First-principles data

PET-OMat-S (machine-learned potential) gives rhombohedral In7P2As2Sb3 (R3m, rhombohedral) (uniaxial strain ∥ [0001]: +2.4%) (remark: without LO-TO splitting) a maximum zone-center phonon frequency (no LO-TO splitting) of 275 cm⁻¹.
PBEsol predicts that orthorhombic Ga6P3As2Sb (Pmm2, orthorhombic) (remark: without LO-TO splitting) has a maximum zone-center phonon frequency (no LO-TO splitting) of 358 cm⁻¹.
PBEsol gives In4AlGaP2As4 (Cm) (+1.5% biaxial strain in the (001) plane) (remark: without LO-TO splitting) a maximum zone-center phonon frequency (no LO-TO splitting) of 338 cm⁻¹.
PBEsol gives rhombohedral Rb4MgP2 (R-3m, rhombohedral) (in the Rb4CdP2 lattice) (remark: without LO-TO splitting) a maximum zone-center phonon frequency (no LO-TO splitting) of 465 cm⁻¹.
HSE06 gives orthorhombic WIn2AsO8 (Cmmm, orthorhombic) (remark: without LO-TO splitting) a maximum zone-center phonon frequency (no LO-TO splitting) of 850 cm⁻¹.
PET-MAD-S 1.6 (machine-learned potential) predicts that orthorhombic ordered SnMgS1.5Se0.5 (Pmm2, orthorhombic) (remark: without LO-TO splitting) has a maximum zone-center phonon frequency (no LO-TO splitting) of 350 cm⁻¹.
r2SCAN predicts that rhombohedral ordered LiMg0.5Zn0.5N (R3m, rhombohedral) (under +1.5% shear between [11-20] and [1-100]) (remark: without LO-TO splitting) has a maximum zone-center phonon frequency (no LO-TO splitting) of 567 cm⁻¹.
PET-MAD-S 1.6+D3(BJ) (machine-learned potential) gives YAsS2 (Cm) (remark: without LO-TO splitting) a maximum zone-center phonon frequency (no LO-TO splitting) of 369 cm⁻¹.
MACE-MPA-0 (machine-learned potential) gives tetragonal Cu3In (I4/mmm, tetragonal) (in the Cu3Al lattice) (remark: without LO-TO splitting) a maximum zone-center phonon frequency (no LO-TO splitting) of 269 cm⁻¹.
r2SCAN+D3(BJ) gives tetragonal BeTe (P4/nmm, tetragonal) (remark: without LO-TO splitting) a maximum zone-center phonon frequency (no LO-TO splitting) of 556 cm⁻¹. Experiment gives BeTe (F-43m) a highest zone-centre phonon of 461 cm⁻¹ (film, Raman scattering).
r2SCAN gives rhombohedral ordered TiPdGe0.5Si0.5 (R3m, rhombohedral) (remark: without LO-TO splitting) a maximum zone-center phonon frequency (no LO-TO splitting) of 311 cm⁻¹.
PET-OMat-S (machine-learned potential) gives cubic CoW (Pm-3m, cubic) (remark: not the ground state; without LO-TO splitting) a maximum zone-center phonon frequency (no LO-TO splitting) of 84 cm⁻¹.
HSE06 gives monoclinic ordered MgScMo0.5W0.5O4 (C2/m, monoclinic) (uniaxial strain ∥ [010]: +0.75%) (remark: not the ground state; without LO-TO splitting) a maximum zone-center phonon frequency (no LO-TO splitting) of 658 cm⁻¹.
r2SCAN gives GaAl5SbAs5 (P3m1) (-1.5% biaxial strain in the (0001) plane) (remark: without LO-TO splitting) a maximum zone-center phonon frequency (no LO-TO splitting) of 396 cm⁻¹.
rVV10 predicts that orthorhombic SbAsS2F2 (Pmn21, orthorhombic) (remark: without LO-TO splitting) has a maximum zone-center phonon frequency (no LO-TO splitting) of 362 cm⁻¹.
PBEsol predicts that Nb2Mo3 (C2/m) (remark: without LO-TO splitting) has a maximum zone-center phonon frequency (no LO-TO splitting) of 252 cm⁻¹.
LDA predicts that Al2BP3 (I-4m2) (remark: without LO-TO splitting) has a maximum zone-center phonon frequency (no LO-TO splitting) of 646 cm⁻¹.
r2SCAN predicts that alpha-LaS2 (P21/c) (remark: without LO-TO splitting) has a maximum zone-center phonon frequency (no LO-TO splitting) of 423 cm⁻¹.
Stillinger-Weber (force field) predicts that tetragonal ordered HgS0.5Se0.5 (I-42d, tetragonal) (remark: without LO-TO splitting) has a maximum zone-center phonon frequency (no LO-TO splitting) of 341 cm⁻¹.
PBEsol predicts that orthorhombic Mg4SnS5 (Immm, orthorhombic) (remark: without LO-TO splitting) has a maximum zone-center phonon frequency (no LO-TO splitting) of 338 cm⁻¹.
PET-MAD-S 1.6 (machine-learned potential) predicts that tetragonal ordered Sn0.375Ge0.625 (P-4m2, tetragonal) (remark: without LO-TO splitting) has a maximum zone-center phonon frequency (no LO-TO splitting) of 252 cm⁻¹.
r2SCAN gives monoclinic Ca3Cd2P4 (C2/m, monoclinic) (remark: without LO-TO splitting) a maximum zone-center phonon frequency (no LO-TO splitting) of 402 cm⁻¹.
PBE0 predicts that Ag2PbSnCl6 (R3) (remark: without LO-TO splitting) has a maximum zone-center phonon frequency (no LO-TO splitting) of 236 cm⁻¹.
CHGNet 0.3.0 (machine-learned potential) predicts that L12 TiPd3 (uniaxial strain ∥ [111]: -3%) (remark: without LO-TO splitting) has a maximum zone-center phonon frequency (no LO-TO splitting) of 174 cm⁻¹.
r2SCAN+D3(BJ) predicts that Hf2TiTe6 (P-3m1) (remark: without LO-TO splitting) has a maximum zone-center phonon frequency (no LO-TO splitting) of 254 cm⁻¹.
PBEsol gives orthorhombic ZrO2 (Pca21, orthorhombic) (under biaxial strain of +0.5% in the (010) plane) (remark: without LO-TO splitting) a maximum zone-center phonon frequency (no LO-TO splitting) of 710 cm⁻¹. Experiment gives unstrained ZrO2 (monoclinic, P21/c) a highest zone-centre phonon of 757 cm⁻¹ (highest Raman-active mode, Raman spectroscopy).
rVV10 gives rhombohedral GeSbSe3 (R-3, rhombohedral) (+1% strain along [1-100], no Poisson relaxation) (remark: without LO-TO splitting) a maximum zone-center phonon frequency (no LO-TO splitting) of 294 cm⁻¹.
HISS gives Nb2CSb MAX phase (remark: without LO-TO splitting) a maximum zone-center phonon frequency (no LO-TO splitting) of 627 cm⁻¹.
HSE06 predicts that cubic ScZnCoGa (F-43m, cubic) (remark: without LO-TO splitting) has a maximum zone-center phonon frequency (no LO-TO splitting) of 276 cm⁻¹.
PBEsol predicts that SrMg2Ti2O7 (Imm2) (at 4 GPa) (remark: without LO-TO splitting) has a maximum zone-center phonon frequency (no LO-TO splitting) of 799 cm⁻¹.
r2SCAN gives hexagonal Cu3As (P6322, hexagonal) (remark: without LO-TO splitting) a maximum zone-center phonon frequency (no LO-TO splitting) of 244 cm⁻¹.
PET-OMAD-S (machine-learned potential) gives tetragonal B7NP6 (I-4m2, tetragonal) (remark: without LO-TO splitting) a maximum zone-center phonon frequency (no LO-TO splitting) of 867 cm⁻¹.